Calculated properties

Calculations on a (001)-oriented Ti2V2C3 surface [C2/m] (14.8 Å film) with HSE06 (remark: doubtful: it includes the strain energy of another functional's geometry) yield a surface energy γ of 2.39 J/m².

Calculations on a neutral P-on-In antisite (next to 4 As) in In2Ga5P2As5 [Imm2] (28-atom cell, from the pure elements) with PET-MAD-S 1.6 (machine-learned potential) yield a ΔE_f of 2.26 eV.

With r2SCAN, we obtain for a (100)-oriented CoPt4Cu5 surface [P-1] (8.5 Å film) a nearest-neighbor distance averaged over all atoms of 2.529 Å, a film thickness (nucleus to nucleus) of 7.495 Å and a shortest nearest-neighbor distance of 2.490 Å.

Calculations on Ag_Au in SrAuP [P-6m2] (12.5% Ag) with HSE06 yield an electronic density of states near the Fermi level (within about 0.4 eV) of 0.149 states/eV per atom.

Calculations on BaMnF4 [Cmc21] with PBEsol (remark: not the ground state) yield a cell volume per atom of 15.6 Å3/atom. Measurements on it find a volume of 16.13 Å³/atom (296 K, diffraction).

With HSE06, we obtain for a (110)-oriented TiV2Ir surface [F-43m] (4.3 Å film) a computed energy gap of 0.00 eV.

With HSEsol, we obtain for a (110)-oriented ordered Hf2.5Ti0.5Rh2 surface [P4/mmm] (9.2 Å film) an electronic density of states near the Fermi level (within about 0.2 eV) of 0.488 states/eV per atom.

With vdW-DF-C09, we obtain for Sc_Ti in ordered Zr0.5Ti0.5Se2 [P2/m] (1 in 4) an electronic density of states near the Fermi level (within about 0.4 eV) of 0.213 states/eV per atom.

Calculations on InGa7Sb8 [Fmm2] with PET-OMat-S (machine-learned potential) yield a VRH shear modulus G of 26.05 GPa, an E_VRH of 64.52 GPa, a VRH Poisson's ratio of 0.238 and a Vickers hardness predicted by an empirical model of 3.934 GPa.

Calculations on Ba substituting for Ca in CaCu3O4 [Cmmm] (1 in 4) with r2SCAN+D3(BJ) yield a M_tot per cell of 4 μB and a maximum site-projected spin moment of 0.574 μB.

With PBEsol, we obtain for C substituting for B (9-fold site) in Fe3B4 [Immm] (1 in 20) a substitution energy E_sub of 1.78 eV.

Calculations on YMnAl3 [Pm-3m] with HSE06 yield an electronic density of states near the Fermi level (within about 0.4 eV) of 0.254 states/eV per atom.